Task: estimate the PET-MAD-S 1.6 (machine-learned potential) result for monoclinic hafnium oxide (P21/c).
Answer: atomic volume 11.6 A^3/atom
Measurements on HfO2 (P21/c) find a volume of 11.53 Å³/atom (diffraction).

Task: estimate the rev-vdW-DF2 result for Sn3SSe5 (P3m1).
Answer: atomic volume 25.7 A^3/atom

Q: What does PBE+D3(BJ) give for Se (P3121) (+2% uniaxial strain along [0001])?
A: The a-axis lattice constant is 3.995 Å, the c is 5.236 Å, the mass per unit volume is 5.436 g/cm^3, the nearest-neighbor distance averaged over all atoms is 2.454 Å, the minimum first-shell distance around Se is 2.454 Å and the longest center-to-vertex distance in the Se coordination polyhedron is 2.454 Å.
As measured, unstrained Se (gray (metallic), hexagonal, P3121) has a density of 4.81 g/cm³ (293 K). As measured, unstrained Se (hexagonal, P3121) has a = 4.366, c = 4.959 Å (298 K).

Task: estimate the PBE+U result for EuNi4Ge2 (P42/mnm).
Answer: formation enthalpy -0.36 eV atom⁻¹